Simulation summary

At the DFT-PBEsol level, N substituting for O (site 3 of 3) in WO3 (P21/c) (4.17% N) shows a mean dopant–neighbour distance over the 2 closest atoms of 1.934 angstrom.
According to PET-OMAD-S (machine-learned potential), the (110) surface of HfTa2C3 (I4/mmm) (6.7 Å film) has a γ_surf of 1.74 J m-2.
According to DFT-r2SCAN, the (11-20) surface of Ge5C (P3m1) (7.5 Å thick layer) has a calculated band gap of 0.16 eV.
At the DFT-PBE level, Se_{I} (3-fold site) in PbCl2-type BaI2 (doped with 12.5% selenium) shows a M_tot per cell of 1 Bohr magnetons and a largest local magnetic moment (spin contribution) of 0.426 Bohr magnetons.
At the DFT (LDA) level, the (11-20) surface of Al2AsP (P3m1) (5.9 Å thick layer) shows a calculated lowest direct bandgap of 1.083 eV.
At the PET-OMat-S (machine-learned potential) level, a neutral N vacancy (site 2 of 4) in Sc4AlInN6 (Cmmm) (24-atom cell, from the pure elements) shows a formation energy E_f of 1.69 eV.
According to DFT-PBEsol, the (001) surface of Fe (Fm-3m) (8.5 Å thick layer) (remark: doubtful) has a calculated band gap of 0.00 eV. When bulk Fe (Im-3m) is measured, the band gap is 0 eV (a metal, no gap).
At the DFT-r2SCAN level, the (11-20) surface of InN (5.4 Å thick layer) shows a calculated lowest direct bandgap of 0.560 eV. Experiment gives bulk InN (P63mc) a band gap of 0.7 eV (photoluminescence).
At the HSE06@PBE level, a two-dimensional crystal of WMoO4 (Cm) (layer number N = 1) shows a calculated lowest direct bandgap of 2.508 eV.
According to DFT (LDA), V_{Mg}× (site 1 of 3) in Mg7ZnO8 (Cmmm) (32 atoms per supercell) (remark: doubtful: the moment doesn't fit the electron count, so bands are partly filled on this k-mesh) has a M_tot per cell of 1.532 Bohr magnetons and a largest local magnetic moment (spin contribution) of 0.149 Bohr magnetons.
At the DFT (LDA) level, the (010) surface of orthorhombic NiGe (Pnma) (3.5 Å film) shows a DOS near EF (about ±0.4 eV) of 0.678 states/eV per atom.
According to DFT-PBEsol, WAu3 (Fm-3m) (remark: doubtful) has a density of 19.16 g/cm³.
At the DFT (LDA) level, the (110) surface of SnSSe (Imma) (10.6 Å film) (remark: doubtful: it includes the strain energy of another functional's geometry) shows a γ_surf of 0.42 J m-2.
At the DFT-PBEsol level, the (0001) surface of Ru (4.3 Å thick layer) shows a γ_surf of 2.92 J m-2.
At the DFT-PBEsol level, the (100) surface of Sr2TiSnO6 (I4/m) (5.7 Å thick layer) (remark: doubtful: it includes the strain energy of another functional's geometry) shows a γ_surf of 0.95 J m-2.
According to PBE0, the (11-20) surface of rhombohedral LaAlO3 (R-3c) (10.7 Å thick layer) has a calculated lowest direct bandgap of 5.958 eV. In experiments on bulk LaAlO3 (perovskite, R-3c), the band gap is 5.6 eV.